Simulation summary

Within PBE, trigonal Mo2Co2NiSi4 (P3m1) (-3% biaxial strain in the (0001) plane) is found to have a DOS near E_F (about ±0.2 eV) of 0.390 states/eV per atom.

Within PET-MAD-S 1.6 (machine-learned potential), cubic cesium hexafluorosilicate (Fm-3m) is found to have a V/N of 19 Å³/atom. As measured, it has a volume of 19.52 Å³/atom (diffraction).

A 2D slab of tungsten ditelluride (+0.5% biaxial strain in its plane) was studied in Stillinger-Weber (force field), where its lowest zone-center optical phonon frequency (negative if imaginary) equals 111.2 cm-1.

monoclinic ordered Sn0.5Ge0.25Si0.25 (Pm) was studied in revPBE (remark: doubtful: it includes the strain energy of another functional's geometry), where its E_form equals 0.1 eV per atom.

trigonal WMo3S7Se (P3m1) was studied in LDA (remark: doubtful: it includes the strain energy of another functional's geometry), where its E_form equals -1.0 eV per atom.

monoclinic ZrTi5N6 (C2/m) was studied in optB88-vdW, where its DOS near E_F (about ±0.4 eV) equals 0.427 states/eV per atom.

TiReS3Se (P3m1) was studied in PBE+D3(BJ), where its V/N equals 18 Å³/atom.

Within r²SCAN, rhombohedral calcium titanate (R3m) is found to have a calculated min. direct gap of 3.545 eV. In experiments on CaTiO3 (orthorhombic perovskite, Pnma), the smallest direct gap is 3.5 eV (Gamma-Gamma, approximate).

Within HSE06@PBE, Ge2SnSiO8 (Pm) is found to have a calculated VBM–CBM gap of 3.6 eV.

Within MACE-MPA-0 (machine-learned potential), monoclinic SnGe6Pb (Pm) is found to have a V/N of 27 Å³/atom.

Within LDA, orthorhombic CsYHgSe3 (Cmcm) is found to have a hole conductivity effective mass (directional harmonic mean) of 0.372 m0.

monoclinic Ge2SSeTe2 (C2/m) was studied in PBE, where its E_form equals 0.0 eV per atom.

Within SevenNet-0 (machine-learned potential), Heusler MnNi2Ge (Fm-3m) (at 5 GPa) is found to have a V/N of 12 Å³/atom.

cubic Ge2HfTiO6 (Fm-3m) (on the lattice of Sn2HfTiO6) was studied in TPSS, where its effective mass of electrons equals 0.28 m0.

Within PBE, monoclinic Hf2ZrSiO8 (Cm) (at 7.5 GPa) is found to have a V/N of 12 Å³/atom.

cubic perovskite barium zirconate (started as Pm-3m) was studied in GW (G0W0 from PBE), where its calculated min. direct gap equals 4.789 eV. When it is measured, the smallest direct gap is 4.89 eV (cubic perovskite, UV-visible transmittance).